Within PBE, YScGaN$_3$ (P3m1, no. 156) is found to have a m$_e$* of 0.37 m_0.
Within PBE+D3(BJ), Al$_4$Sb$_2$AsP (P$\bar{4}$2m, no. 111) is found to have a reciprocal of the direction-averaged inverse hole effective mass of 0.202 m_0.
Pb₄SSeTe₂ (Pmm2) (under biaxial strain of -0.8% in the (001) plane) was studied in GFN1-xTB (tight binding), where its E$_{strain}$ equals 1.625 meV per atom and its half-trace of the in-plane stress tensor (compression negative) equals -1.169 GPa.
Within HSE06@PBE, Cd$_3$ZnS$_2$Se$_2$ (Pm, no. 6) (uniaxial [010] strain of +1.5%) is found to have a calculated E$_g$^dir of 1.450 eV.
Within PBE, CoAgAl$_2$ (P4/mmm, no. 123) (under biaxial strain of -1% in the (001) plane) is found to have an electronic density of states near the Fermi level (within about 0.2 eV) of 0.350 states/eV per atom, a spin polarization near E$_F$ of 13.12 % and a max. atomic spin moment m$_s$ of 0.490 Bohr magnetons.
Mn$_3$InSn (Pnma, no. 62) was studied in PBE, where its formation energy from the elements equals 0.16 eV per atom.
Within PET-OMat-S (machine-learned potential), cubic perovskite calcium titanium oxide (under biaxial strain of -1% in the (001) plane) is found to have a volume of 11.6 Å³ per atom. Measurements on unstrained CaTiO3 (Pnma) find a volume of 11.17 Å³/atom (diffraction).
ordered Ge$_{0.75}$Si$_{0.25}$ (C2/m, no. 12) (+3% [001] uniaxial strain, lateral dimensions fixed) was studied in Tersoff (force field), where its wavenumber of the lowest-lying optical phonon at the Brillouin zone centre (negative if imaginary) equals 110.8 1/cm.